First-principles data

Mg4Pd5Sb4 (space group R3m) by r2SCAN+rVV10 → formation energy -0.63 eV/atom
monoclinic intermetallic CuAuBi<sub>3</sub> (space group P2<sub>1</sub>/m) by r2SCAN+rVV10 → formation energy 0.12 eV/atom
Cu16In8Al7ReS32 (space group P-4) by HSE06 → theoretical VBM–CBM gap 1.31 eV
InAlO2 (space group R-3m) by r2SCANh → atomic volume 11.6 Å3/atom
rhombohedral scandium gallium aluminum oxide (Sc<sub>2</sub>GaAlO<sub>6</sub>) (space group R3m) by HSE06+D3 → atomic volume 10.5 Å3/atom
monazite-type bismuth orthoarsenate by r2SCAN → atomic volume 13.5 Å3/atom; vs lab value: volume = 13.35 Å³/atom (diffraction)
cubic intermetallic Zr<sub>3</sub>Ni<sub>6</sub>Al<sub>2</sub>(100) (space group Im-3m), spin polarization neglected by r2SCAN → surface energy σ 2.28 J/m^2
triclinic YBi<sub>11</sub>W<sub>4</sub>Te<sub>4</sub>O<sub>42</sub> (space group P1), neutral O vacancy (VO), O-rich limit by r2SCAN+U → E<sub>f</sub> 1.50 eV